alpha-NaHg: calculated and measured properties

Formation energy. Calculations give -0.257 eV/atom with GGA-PBE, -0.25 eV/atom with GGA-PBEsol, -0.267 eV/atom with r²SCAN, -0.256 eV/atom with PET-OMat-S (machine-learned potential) and -0.245 eV/atom with PET-OMAD-S (machine-learned potential). In the lab it is -43 kJ/mol, or -0.223 eV/atom (formation enthalpy, 298 K).

Volume. Calculations give 25.05 Å³/atom with r²SCAN, 26.62 Å³/atom with GGA-PBE, 24.56 Å³/atom with PET-OMAD-S (machine-learned potential), 24.65 Å³/atom with GGA-PBEsol and 26.56 Å³/atom with PET-OMat-S (machine-learned potential). Measurements give 25.26 Å³/atom (diffraction).